{"formula": "zinc-blende GaP", "sg": "F-43m", "xc": "DFT-HSE06", "theoretical minimum direct energy gap [eV]": 2.79, "observed": "smallest direct gap = 2.88 eV (0 K, optical absorption)"}
{"formula": "AgAlO2", "sg": "P63/mmc", "xc": "DFT-HSE06", "theoretical minimum direct energy gap [eV]": 4.08}
{"formula": "Cd4P2Cl3", "sg": "Pa-3, #205", "xc": "DFT-HSE06", "theoretical minimum direct energy gap [eV]": 2.32}
{"formula": "perovskite potassium zinc trifluoride", "sg": "Pm-3m, #221", "xc": "DFT-r2SCAN", "theoretical minimum direct energy gap [eV]": 6.61}
{"formula": "Hg2TiO4", "sg": "Fddd, #70", "xc": "DFT-HSE06", "theoretical minimum direct energy gap [eV]": 3.34}
{"formula": "Rb2K2In2O3", "sg": "P-1", "xc": "DFT-HSE06", "theoretical minimum direct energy gap [eV]": 1.34}
{"formula": "ilmenite-type NaNbO3", "sg": "R-3", "xc": "DFT-HSE06", "theoretical minimum direct energy gap [eV]": 5.66, "observed": "NaNbO3 (Pbcm): smallest direct gap = 4.45 eV (295 K, spectroscopic ellipsometry)"}
{"formula": "Ba2Be3O5", "sg": "P321, #150", "xc": "DFT-HSE06", "theoretical minimum direct energy gap [eV]": 4.51}
{"formula": "Y2CI2", "sg": "R-3m, #166", "xc": "DFT-HSE06", "theoretical minimum direct energy gap [eV]": 1.57}
{"formula": "Cu2SiSe3", "sg": "Cc, #9", "xc": "DFT-r2SCAN", "theoretical minimum direct energy gap [eV]": 0.68}
{"formula": "orthorhombic dicadmium stannate", "xc": "DFT-r2SCAN", "theoretical minimum direct energy gap [eV]": 1.15}
{"formula": "Ba3Si6O12N2", "sg": "P-3, #147", "xc": "DFT-HSE06", "theoretical minimum direct energy gap [eV]": 6.61}
{"formula": "YBiO3", "sg": "P4/nmm, #129", "xc": "r²SCAN+D4", "theoretical minimum direct energy gap [eV]": 0.65, "observed": "YBiO3 (defective fluorite-type cubic, Fm-3m): smallest direct gap = 3.6 eV (film, spectroscopic ellipsometry and optical transmission)"}
{"formula": "BaCu4Se3", "sg": "R-3m, #166", "xc": "DFT-HSE06", "theoretical minimum direct energy gap [eV]": 0.60}
{"formula": "KErBr4", "sg": "P2/c, #13", "xc": "DFT-HSE06", "remark": "4f levels left out", "theoretical minimum direct energy gap [eV]": 5.65}
{"formula": "silver plumbite (Ag2PbO2)", "sg": "C2/c, #15", "xc": "DFT-HSE06", "theoretical minimum direct energy gap [eV]": 2.65}